{"formula": "CsKH2Cl4", "sg": "I422", "xc": "r²SCAN", "lowest optical phonon at the zone centre (negative if imaginary) [cm⁻¹]": 34.90}
{"formula": "LiHfPtGa", "sg": "F-43m", "xc": "LDA", "calculated band gap [eV]": 1.6}
{"formula": "K2TlTaSe4", "sg": "#121", "case": "(001) in-plane biaxial strain of -3.6%, no out-of-plane cell relaxation", "xc": "GGA-PBEsol", "remark": "without LO-TO splitting", "highest zone-center phonon frequency [cm⁻¹]": 272}
{"formula": "ordered In0.75Ga0.25P", "sg": "#25", "experimental value": "In0.75Ga0.25P (P63mc): band gap = 1.6 eV (nanostructure, 10 K, photoluminescence assigned to band-to-band emission)", "xc": "WC", "calculated smallest direct gap [eV]": 0.718}